DFT results

1. orthorhombic indium monosulfide (001) surface, thickness t = 5.9 Å: r²SCAN+D4 E_vac − E_CBM 4.7 eV
2. cotunnite-type calcium hydride (010) surface (#62), thickness t = 7.1 Å: DFT-PBEsol E_vac − E_CBM 1.4 eV
3. gallium antimonide (110) surface, thickness t = 13.0 Å: DFT-PBE E_vac − E_CBM 3.8 eV [expt.: electron affinity = 4.06 eV (single crystal, (110) face, photoelectric threshold minus gap)]
4. Na₄OBr₂ (001) surface (#139), thickness t = 21.8 Å: DFT-PBE E_vac − E_CBM 1.8 eV
5. HfZrO4 (P21), (001) surface, 5.2 Å film: WC E_vac − E_CBM 1.0 eV
6. pyrite iron disulfide (001) surface (#205), thickness t = 10.7 Å: DFT-PBEsol (remark: doubtful) E_vac − E_CBM 4.4 eV
7. SnBiSbSe₄, 2D form: SCAN E_vac − E_CBM 5.0 eV
8. GeSb2SeTe3 (R3m), sheet, 1 layer: r²SCAN+SOC (remark: doubtful) E_vac − E_CBM 5.5 eV
9. ordered Ga₀.₇₅Al₀.₂₅As₀.₅P₀.₅ (010) surface (#8), thickness t = 5.9 Å: r²SCAN+D3(BJ)-ATM E_vac − E_CBM 4.9 eV
10. wurtzite ZnTe (P63mc), (11-20) surface, 8.7 Å film: DFT-PBEsol E_vac − E_CBM 3.4 eV [expt.: ZnTe (F-43m): electron affinity = 3.5 eV (300 K)]
11. anti-PbCl2-type rubidium sulfide (010) surface, thickness t = 5.0 Å: PBE0@PBE E_vac − E_CBM 0.6 eV
12. H-LaBO3 (P21/m), (010) surface, 10.3 Å film: DFT-r2SCAN E_vac − E_CBM 2.3 eV
13. tetragonal SrTiO3 (I4/mcm), (100) surface, 8.3 Å film: DFT-r2SCAN E_vac − E_CBM 3.6 eV [expt.: SrTiO3 (perovskite, Pm-3m): electron affinity = 4.1 eV (single crystal)]
14. tungsten disulfide (#194), 2D form, 1L: DFT (LDA) E_vac − E_CBM 4.0 eV [expt.: WS2 (R3m): electron affinity = 3.62 eV (film, 1 layer, inverse photoemission with UPS)]
15. PbCdTe2 (R3m), sheet, 2 layers: DFT-r2SCAN (remark: doubtful) E_vac − E_CBM 4.2 eV
16. 2H-SiC (P63mc), (10-10) surface, 16.1 Å film, hydrogen-capped: DFT-r2SCAN E_vac − E_CBM 2.2 eV